Computed values

| Compound | Symmetry | Case | Functional | Remark | V/N [Å3/atom] | observed |
|---|---|---|---|---|---|---|
| AuNi3 | Pm-3m | - | DFT-LDA | - | 12 | - |
| AgTi2 | I4/mmm | - | CHGNet 0.3.0 (machine-learned potential) | doubtful: it relaxed to a cell whose proportions differ from the given one's by over 8% | 17 | - |
| ordered Mg0.5Cd0.5S0.5Se0.5 | P3m1 | (10-10) in-plane biaxial strain of -1.6% | AM05 | - | 26 | - |
| Na3AsS3 | R3c | - | GGA-PBEsol | - | 22 | Na3AsS3 (P213): volume = 22.45 Å³/atom (diffraction) |
| ordered Sb0.5PAs0.5Ga | Imm2 | (100) in-plane biaxial strain of -2% | GGA-PBE | - | 23 | - |
| Ti2La3N3O4 | I-4m2 | (001) in-plane biaxial strain of -4.5% | GGA-PBE | - | 13 | - |
| InGa3As4 | Amm2 | +1.5% biaxial strain in the (001) plane | r²SCAN | - | 25 | - |
| Pb2STe | P4/nmm | at 4.5 GPa | GGA-PBEsol | - | 27 | - |
| AlTi4CuSe8 | F-43m | - | DFT-LDA | doubtful | 20 | - |
| PdCoGe2 | Pmn21 | - | GGA-PBEsol | - | 14 | - |
| Al2In4As3Sb3 | P3m1 | -0.8% strain applied along the [11-20] axis | GGA-PBEsol | - | 30 | - |
| LuAuGe | P63mc | +0.75% uniaxial strain along [11-20] | PET-OMat-S (machine-learned potential) | - | 20 | unstrained LuAuGe (P63mc): volume = 19.68 Å³/atom (diffraction) |
| In2O3 | P3121 | (11-20) in-plane biaxial strain of +0.5% | GGA-PBEsol | - | 12 | unstrained In2O3 (R-3c): volume = 12.61 Å³/atom (diffraction) |
| HfTe2 | P-3m1 | - | DFT-LDA | - | 27 | - |
| ordered Cd0.5Hg0.5S0.5Se0.5 | R3m | - | DFT-LDA | - | 26 | - |
| BiAlZn6 | R-3m | - | GGA-PBE | - | 19 | - |
| Ga2Ca | P6/mmm | - | GGA-PBEsol | - | 21 | - |
| AlB2-type YB2 | - | (0001) in-plane biaxial strain of +0.8% | PET-OMat-S (machine-learned potential) | - | 12 | unstrained YB2 (P6/mmm): volume = 11.98 Å³/atom (diffraction) |
| Al6P2As3Sb | P3m1 | - | r²SCAN | - | 18 | - |
| ordered Mg0.5Zn0.5GeO2 | P3m1 | - | GGA-PBEsol | - | 14 | - |
| ordered PdPtGe0.5Si0.5 | P-6m2 | - | DFT-LDA | - | 14 | - |
| BiKO2 | R-3m | - | BLYP | - | 19 | BiKO2 (C2/c): volume = 18.92 Å³/atom (diffraction) |
| Hf2ZrSr3O9 | P4/mmm | - | r²SCAN | - | 14 | - |
| CoMn4C2P | I4/mcm | - | GGA-PBE | - | 9 | - |